1. CaZn2PSb (P3m1): DFT (PBE) mean atomic volume 22.9 Å³/atom
2. B6P5N (Cm), applied [100]–[010] shear of +3%: DFT (PBEsol) (remark: doubtful) conduction-band effective mass 0.35 mₑ
3. ZrNbP (Pnma): DFT (PBEsol) mean atomic volume 16.6 Å³/atom [experimental value: volume 17.08 Å³/atom (diffraction)]
4. SnBi2Sb2Te7 (P-3m1): PBE+D3(BJ) (remark: without LO-TO splitting) top zone-centre optical mode 164 1/cm